Crystal, Space group, System, measured, Theory, Remark, Result
MgCdHf2O6, "Amm2, no. 38", -, -, MACE-MPA-0 (machine-learned potential), doubtful: the cell and its end members may not have kept one structure, ΔH_mix relative to CdHfO3 (Cmcm) and MgHfO3 (Cmcm) 2.489 meV per atom
MgHg4Se4Te, "I-4m2, no. 119", -, -, WC, -, calculated energy band gap 0.0 eV
delafossite silver aluminate, "R-3m, no. 166", "(0001) plane strained biaxially by +1%, remaining dimensions unchanged", -, DFT (LDA), -, strain energy 2.306 meV per atom; mean in-plane stress σ∥ (positive = tensile) 4.000 GPa
BaLaPd6Au4, Immm, -, -, MACE-MPA-0 (machine-learned potential), without LO-TO splitting, highest Γ-point phonon frequency 194 1/cm
VW2S4, C2/m, -, -, DFT-PBEsol, without LO-TO splitting, highest Γ-point phonon frequency 401 1/cm
KRb3Sr4Bi4, "I4mm, no. 107", (001) in-plane biaxial strain of +2.4%, -, SevenNet-0+D3(BJ) (machine-learned potential), doubtful: it relaxed to a cell whose proportions differ from the given one's by over 8%, cell volume per atom 47 Å^3/atom
LiNbO2 (lithium niobite), "P63/mmc, no. 194", (10-10) in-plane biaxial strain of -2%, unstrained LiNbO2 (P63/mmc): volume = 9.66 Å³/atom (diffraction), DFT-r2SCAN, -, cell volume per atom 9 Å^3/atom
Pb3CdTeS3, "Pmmm, no. 47", -, -, MN12-SX, -, calculated energy band gap 0.6 eV
L12 yttrium trialuminide, -, -, -, DFT-r2SCAN, -, electron-phonon interaction constant lambda 0.251; electronic MFP λe (T = 300 K) 18.72 nm
TlGeSbCl6, "P312, no. 149", -, -, OFR2, -, formation enthalpy -0.9 eV per atom
PtAg5, Cmmm, -, -, mBEEF, -, DOS within ~0.2 eV of EF 0.258 states/eV per atom
WOBr4 (tungsten oxytetrabromide), "P1, no. 1", -, -, r²SCAN+rVV10, -, cell volume per atom 26 Å^3/atom
full-Heusler MnCo2Ge, -, "+1.6% [111] uniaxial strain, lateral dimensions fixed", "unstrained MnCo2Ge (L2_1, Fm-3m): saturation moment per atom = 1.21 μB", OFR2, -, magnetization M 1.3 μB/atom
WMo3S6Te2, "P3m1, no. 156", -, -, rVV10, -, cell volume per atom 20 Å^3/atom
Re3S3Se2Te, "P3m1, no. 156", -, -, r²SCAN+D3(BJ), -, magnetization M 0.2 μB/atom
RuTi3CN, "Amm2, no. 38", -, -, DFT-r2SCAN, -, calculated energy band gap 0.0 eV